Simulation summary

With HSE06, we obtain for AgInSe₂ in R3̄m, no. 166 a volume per atom of 22.7 Å3/atom. As measured, AgInSe2 (I-42d) has a volume of 27.27 Å³/atom (diffraction).

Calculations on Sc₂HfIn₃ in P4/mmm, no. 123 with MACE-MPA-0 (machine-learned potential) yield a volume per atom of 22.2 Å3/atom.

Calculations on Hf₃Zr₃C in P1, no. 1 with r2SCAN+SOC yield a volume per atom of 20.7 Å3/atom.

With PBEsol, we obtain for BaSrGeTe₅ in P1, no. 1 a volume per atom of 34.5 Å3/atom.

Calculations on CoPdNi₂N in P4/mmm, no. 123 with r2SCAN (remark: not the ground state; doubtful) yield a volume per atom of 10.8 Å3/atom.

With rVV10, we obtain for Zr₆Se₃S in Amm2, no. 38 a volume per atom of 21.9 Å3/atom.

Calculations on WO3 in Pbcn (-1% uniaxial strain along [100]) with CHGNet 0.3.0 (machine-learned potential) yield a volume per atom of 14.4 Å3/atom. In the lab, unstrained WO3 (P21/c) shows a volume of 13.22 Å³/atom (diffraction).

Calculations on ZrTiPt in P4/nmm, no. 129 with BLYP yield a volume per atom of 19.0 Å3/atom.

With vdW-DF, we obtain for NbMoSe₂Te₂ in P3m1, no. 156 (remark: doubtful) a volume per atom of 27.1 Å3/atom.

Calculations on rutile HfO₂ with PET-OMat-S (machine-learned potential) yield a volume per atom of 12.7 Å3/atom. When HfO2 (P21/c) is measured, the volume is 11.53 Å³/atom (diffraction).

With HSEsol, we obtain for LaRh₂Pt₃ in Cmmm, no. 65 a volume per atom of 17.5 Å3/atom.

Calculations on SrTl2O2 in R-3m with PET-OMAD-S+D3(BJ) (machine-learned potential) yield a volume per atom of 19.3 Å3/atom.

Calculations on GaAl₃As₄ in P2/m, no. 10 with PBEsol yield a volume per atom of 18.3 Å3/atom.

With LDA, we obtain for Na₂TlInBr₄ in P2/m, no. 10 (-1.5% [100] uniaxial strain) a volume per atom of 28.6 Å3/atom.

Calculations on HfNbRuCu in Pmmm, no. 47 with r2SCAN yield a volume per atom of 16.1 Å3/atom.

With HSE06, we obtain for CdAgZn in P6̄m2, no. 187 a volume per atom of 18.0 Å3/atom.

Calculations on TiPdSi in Pnma, no. 62 with LDA yield a volume per atom of 14.1 Å3/atom.

Calculations on IrPt₄ in I4/m, no. 87 with r2SCAN yield a volume per atom of 15.1 Å3/atom.

Calculations on Zn3S2Se in R3m (+1.5% biaxial strain in the (0001) plane) with PBEsol+U yield a volume per atom of 20.2 Å3/atom.

With PET-MAD-S 1.6 (machine-learned potential), we obtain for InGaAl4N6 in P3m1 a volume per atom of 11.4 Å3/atom.

With optB88-vdW, we obtain for SO₃ in P2₁/c, no. 14 a volume per atom of 12.9 Å3/atom. When it is measured, the volume is 13.78 Å³/atom (diffraction).

With MACE-MPA-0 (machine-learned potential), we obtain for CsRbTe in F4̄3m, no. 216 a volume per atom of 55.4 Å3/atom.

With PBEsol, we obtain for zinc blende MgTe (+0.8% [001] uniaxial strain) a volume per atom of 33.4 Å3/atom. As measured, unstrained MgTe (P63mc) has a volume of 32.42 Å³/atom (diffraction).

Calculations on TiFeNiSi₂ in I4̄m2, no. 119 with PBEsol yield a volume per atom of 12.6 Å3/atom.

With revM06, we obtain for Sr₂MnSnO₆ in I4/m, no. 87 a volume per atom of 12.1 Å3/atom.

With PBEsol, we obtain for Cr₂Ru₃Ir₃ in Fmmm, no. 69 a volume per atom of 13.2 Å3/atom.

Calculations on CrRu₂Ga in Fm3̄m, no. 225 with SCAN yield a volume per atom of 13.0 Å3/atom.

Calculations on chalcopyrite BeGeN₂ ((100) plane strained biaxially by +0.8%) with PET-MAD-S 1.6 (machine-learned potential) yield a volume per atom of 9.3 Å3/atom.

With PET-MAD-S 1.6 (machine-learned potential), we obtain for Mg₂Si in P6̄2m, no. 189 a volume per atom of 19.4 Å3/atom. In the lab, Mg2Si (Fm-3m) shows a volume of 21.22 Å³/atom (diffraction).

Calculations on K₂I₂BrCl in P1, no. 1 with r2SCAN yield a volume per atom of 39.7 Å3/atom.

With PBEsol, we obtain for RhPd in I4₁/amd, no. 141 a volume per atom of 14.0 Å3/atom.

Calculations on Ca₃Zn₂Ga in P4/mmm, no. 123 with HSE06 yield a volume per atom of 25.3 Å3/atom.